Simulation summary

Within DFT-PBEsol, Ga2Ni3IrRe2 (P-4m2) is found to have a formation energy of 0.00 eV/atom.

Al2ZnSnN4 (Pm) was studied in DFT-PBEsol (remark: without LO-TO splitting), where its maximum zone-center phonon frequency (no LO-TO splitting) equals 723 cm-1.

Within r2SCAN+D3(BJ), C14H4Br6N4 (P-1) is found to have a theoretical bandgap of 2.03 eV.

Within EAM (force field), Pd8CoFe2 (C2/m) is found to have an incompressibility of 197 GPa.

FeSrBaSbO6 (F-43m) was studied in DFT-r2SCAN (remark: doubtful), where its theoretical bandgap equals 1.33 eV.

Within SevenNet-0 (machine-learned potential), Ga6PtNi3La (Amm2) is found to have a cell volume per atom of 16.0 Å3/atom.

Within DFT-HSE06, tantalum pentoxide (C2/m) is found to have a theoretical minimum direct band gap of 4.890 eV and a median optical transition energy of 9.637 eV. Experiment gives Ta2O5 (Amm2) a band gap of 4.0 eV (powder, diffuse reflectance).

magnesium zirconate (P4mm) was studied in LDA+U, where its CBM effective mass equals 0.44 m0.

Ni4LaCaGe4 (P4/mmm) was studied in PBEsol+DMFT, where its highest long-lived on-site d-electron moment in the paramagnetic (PM) phase equals 0.085 μB, its largest instantaneous d-shell magnetic moment equals 0.985 μB and its quasiparticle mass enhancement equals 1.214.

Within vdW-DF2, GaCrF6 (P-3) (remark: doubtful) is found to have a CBM effective mass of 5.10 m0.

Within DFT-r2SCAN, TaMo8 (I4/mmm) is found to have a unit-cell parameter a of 9.506 Å, a lattice parameter c of 3.171 Å, a ρ_calc of 10.99 g/cm3, a mean nearest-neighbor separation of 2.721 Å, a shortest Mo–neighbor distance in the first coordination shell of 2.694 Å and a maximum first-shell Mo–neighbour separation r_max of 2.770 Å.

Within DFT-PBEsol, CoPd4Ni2Cu (P4mm) (-1% biaxial strain in the (001) plane) (remark: doubtful: the k-mesh, or the interpolation on it, may be too coarse) is found to have a net magnetization of 0.57 μ_B/atom.